Compound; Symmetry; System; Theory; Remark; Result; measured
YRe2Ga2C; P4/mmm; -; DFT-HSE06; -; enthalpy of formation -0.33 eV per atom; -
NbSi2C3; I-4m2; -; DFT-r2SCAN; -; enthalpy of formation 0.01 eV per atom; -
MgCuInS3; Cm; -; MACE-MPA-0 (machine-learned potential); -; "G_Hill 21.61 GPa; isotropic Young's modulus in the Voigt–Reuss–Hill (VRH) scheme 57.76 GPa; largest normal-mode wavenumber at the simulation cell's Brillouin-zone center 339.1 1/cm; Hill-averaged Poisson ratio 0.337; v_L (polycrystal) 4.874 km/s; isotropic aggregate V_S 2.419 km/s"; -
KNa2As; Pmmn; -; DFT-PBEsol; -; Debye temperature from elastic constants 223.2 K; -
BaIrF6 (barium hexafluoroiridate(IV)); R-3m; -0.75% biaxial strain in the (11-20) plane; DFT-PBEsol; -; V/N 14.4 Å^3/atom; unstrained BaIrF6 (R-3): volume = 14.38 Å³/atom (293 K, diffraction)
Ag2InSnSb2; R3m; -2.25% uniaxial strain along [0001]; DFT-HSE06; without LO-TO splitting; top zone-centre optical mode 142 1/cm; -
Ti3Co; Immm; +4.5% shear strain between [100] and [001]; DFT-r2SCAN; without LO-TO splitting; top zone-centre optical mode 309 1/cm; -
BaPdO3; P63mc; +1.2% uniaxial strain along [11-20]; DFT-r2SCAN; -; mean strain normal to the load axis -0.250 %; -
ScAuO2; R-3m; +2% biaxial strain in the (0001) plane; DFT-r2SCAN; -; V/N 14.3 Å^3/atom; -
Pb2Zn2Se3Te; R3m; -; r2SCAN+rVV10; -; enthalpy of formation -0.50 eV per atom; -
zinc blende beryllium sulfide; F-43m; -; DFT-PBEsol; -; V/N 14.2 Å^3/atom; -
Sc7GaN8; I4/mmm; -; SevenNet-l3i5+D3(BJ) (machine-learned potential); -; "elastic stiffness coefficient c44 141.9 GPa; Hill-averaged Poisson ratio 0.230; v_L (polycrystal) 9.220 km/s; isotropic aggregate V_S 5.460 km/s; Debye temperature from elastic constants 807.8 K"; -
ZrIrP; F-43m; -; RPA@r2SCAN; -; enthalpy of formation -0.94 eV per atom; -
IrN2 (iridium pernitride); P21/c; -1.2% biaxial strain in the (010) plane; DFT-r2SCAN; without LO-TO splitting; top zone-centre optical mode 918 1/cm; -
Ga3Al2P3Sb2; Imm2; -; BEEF-vdW; -; enthalpy of formation -0.34 eV per atom; -
CsMg4PAs2; P4/mmm; at 3 GPa; vdW-DF-cx; -; V/N 24.1 Å^3/atom; -
CdZn4Se2Te3; R3m; -; optB88-vdW; -; V/N 28.8 Å^3/atom; -
Cd2MgZn3Te6; P1; -; DFT-PBEsol; -; electron band mass 0.09 m_e; -
InGaAl2Sb4; P-4m2; -; PET-OMAD-S+D3(BJ) (machine-learned potential); -; V/N 29.2 Å^3/atom; -
V2ZrS5Te; P3m1; -; SOGGA; -; calculated bandgap energy 0.00 eV; -
BaCaW2O8; I-4; -; DFT-r2SCAN; -; enthalpy of formation -2.84 eV per atom; -
InAu2Sb; R-3m; -; DFT-PBEsol; -; V/N 22.2 Å^3/atom; -
LuZrZn6; P-6m2; -; DFT-PBEsol; without LO-TO splitting; top zone-centre optical mode 224 1/cm; -
ZrNb3C4; Pm-3m; -; SCAN+rVV10; -; V/N 11.6 Å^3/atom; -